GaAlO3 (space group R3c), -3% uniaxial strain along [0001] by PBEsol -> a 4.922 Å, lattice parameter c 12.81 Å, density 5.365 g/cm³, average distance from each atom to its closest neighbor 1.878 Å, min. Ga–1NN distance 1.910 Å, distance from Ga to its farthest first-shell neighbor 2.090 Å
SnZrBa2O6 (space group P4/mmm), -1.2% biaxial strain in the (110) plane by PBEsol -> a 5.843 Å, lattice parameter c 4.122 Å, density 6.850 g/cm³, average distance from each atom to its closest neighbor 2.225 Å, min. Zr–1NN distance 2.057 Å, distance from Zr to its farthest first-shell neighbor 2.092 Å
Si7C4Ge3 (space group R3m) by PBE -> a 3.305 Å, lattice parameter c 62.93 Å, density 3.870 g/cm³, average distance from each atom to its closest neighbor 2.012 Å, min. Ge–1NN distance 2.307 Å, distance from Ge to its farthest first-shell neighbor 2.420 Å
rocksalt SnTe (space group Fm-3m), at 3 GPa by PBEsol -> a 6.170 Å, density 6.966 g/cm³, average distance from each atom to its closest neighbor 3.085 Å, min. Sn–1NN distance 3.085 Å, distance from Sn to its farthest first-shell neighbor 3.085 Å, relative volume change -5.470 % [measured: SnTe (Fm-3m) at ambient pressure: a = 6.313 Å (300 K), density 6.48 g/cm³]
SnGe4STe4 (space group R3m), +1.5% uniaxial strain along [11-20] by rev-vdW-DF2 -> a 4.195 Å, lattice parameter c 53.17 Å, density 5.796 g/cm³, average distance from each atom to its closest neighbor 2.818 Å, min. Te–1NN distance 2.835 Å, distance from Te to its farthest first-shell neighbor 3.225 Å
HfTi3Si2Ge2 (space group Pm), -1.5% biaxial strain in the (001) plane by r2SCAN -> a 5.030 Å, lattice parameter b 3.659 Å, lattice parameter c 6.809 Å, density 6.936 g/cm³, average distance from each atom to its closest neighbor 2.522 Å, min. Ge–1NN distance 2.548 Å
Ti2WNbSe8 (space group P3m1), at 6 GPa by PBE+D3(BJ) -> a 3.321 Å, lattice parameter c 23.77 Å, density 7.343 g/cm³, average distance from each atom to its closest neighbor 2.528 Å, ⟨d⟩ from the Ti site to its 6 NNs 2.510 Å
Ti3Nb3Al2C4 (space group P3m1), +2% uniaxial strain along [11-20] by PBEsol -> a 3.082 Å, lattice parameter c 18.53 Å, density 5.646 g/cm³, average distance from each atom to its closest neighbor 2.246 Å, min. C–1NN distance 2.061 Å, distance from C to its farthest first-shell neighbor 2.214 Å
Pt2S2SeTe (space group Cm), -1% uniaxial strain along [100] by LDA -> a 11.33 Å, lattice parameter b 3.738 Å, lattice parameter c 6.441 Å, density 9.641 g/cm³, average distance from each atom to its closest neighbor 2.450 Å, min. Te–1NN distance 2.626 Å
ScSbSe2Te (space group R3m) by PBE+D3(BJ) -> a 3.984 Å, lattice parameter c 28.62 Å, density 5.728 g/cm³, average distance from each atom to its closest neighbor 2.791 Å
In8GeSiO16 (space group P-1), at 6 GPa by PBEsol -> a 6.309 Å, lattice parameter b 6.455 Å, lattice parameter c 8.255 Å, density 6.624 g/cm³, average distance from each atom to its closest neighbor 1.960 Å, min. O–1NN distance 1.741 Å
Co5Mg2GeC2 (space group P4/mbm) by PBE -> a 8.657 Å, lattice parameter c 2.815 Å
CuInO (space group Cmme) by PBEsol -> a 5.946 Å, density 6.320 g/cm³, average distance from each atom to its closest neighbor 1.992 Å
B2NP (space group R3m), +2% biaxial strain in the (0001) plane by PBE -> a 2.973 Å, lattice parameter c 14.40 Å, density 3.010 g/cm³, average distance from each atom to its closest neighbor 1.708 Å, min. N–1NN distance 1.585 Å, distance from N to its farthest first-shell neighbor 1.787 Å
Cd3S2Te (space group P3m1) by LDA -> a 4.227 Å, lattice parameter c 10.41 Å, density 5.451 g/cm³, average distance from each atom to its closest neighbor 2.542 Å, min. Te–1NN distance 2.716 Å, distance from Te to its farthest first-shell neighbor 2.776 Å
VNb2N3 (space group P-3m1) by PBEsol -> a 3.026 Å, lattice parameter c 7.441 Å, density 7.846 g/cm³, average distance from each atom to its closest neighbor 2.126 Å, min. V–1NN distance 2.075 Å, distance from V to its farthest first-shell neighbor 2.075 Å
In3Ga4AlSe8 (space group P3m1), -1% uniaxial strain along [1-100] by PBE+D3(BJ) -> a 3.832 Å, lattice parameter c 32.58 Å, density 5.106 g/cm³, average distance from each atom to its closest neighbor 2.532 Å, min. Al–1NN distance 2.475 Å, distance from Al to its farthest first-shell neighbor 2.486 Å
BAlPBi (space group R3m), at 4 GPa by PBEsol -> a 3.167 Å, lattice parameter c 24.82 Å, density 6.421 g/cm³, average distance from each atom to its closest neighbor 2.183 Å, mean first-shell distance at the Bi site 2.478 Å
ReO3-type WO3, -2.4% uniaxial strain along [111] by PBE -> a 3.820 Å, density 6.912 g/cm³, average distance from each atom to its closest neighbor 1.910 Å, min. W–1NN distance 1.910 Å, distance from W to its farthest first-shell neighbor 1.910 Å, mean lateral strain ε_lat 0.885 % [measured: unstrained WO3 (P21/c): density 7.16 g/cm³ (specific gravity); unstrained WO3 (Pm-3m): a = 3.772 Å (powder)]
Sr2HfRuO6 (space group I4/m) by PBEsol -> a 5.614 Å, lattice parameter c 8.052 Å, density 7.208 g/cm³, average distance from each atom to its closest neighbor 2.108 Å
Sn3GeSi2N8 (space group Pm) by PBE -> a 8.366 Å, lattice parameter b 3.204 Å, lattice parameter c 8.430 Å, density 5.042 g/cm³, average distance from each atom to its closest neighbor 1.847 Å, lattice parameter β (conventional cell) 119.5 degrees
MoV2WO10, 2D form by PBE -> a 6.635 Å, average distance from each atom to its closest neighbor 1.719 Å, z_max − z_min of the atomic positions 6.377 Å, min. W–1NN distance 1.783 Å, distance from W to its farthest first-shell neighbor 1.783 Å
LiCoPO4 (space group Pnma) by rev-vdW-DF2 -> a 9.062 Å, lattice parameter b 6.265 Å, lattice parameter c 4.857 Å, density 3.874 g/cm³, average distance from each atom to its closest neighbor 1.680 Å, minimum distance from Co to any other atom 1.981 Å [measured: a = 10.207, b = 5.923, c = 4.702 Å (olivine, Pnma setting, powder XRD, on the paper's own axes)]
Hf2P (space group P-62m), +1.5% biaxial strain in the (0001) plane by r2SCAN -> a 7.161 Å, lattice parameter c 3.649 Å, density 11.93 g/cm³, average distance from each atom to its closest neighbor 2.694 Å, min. P–1NN distance 2.579 Å, distance from P to its farthest first-shell neighbor 2.931 Å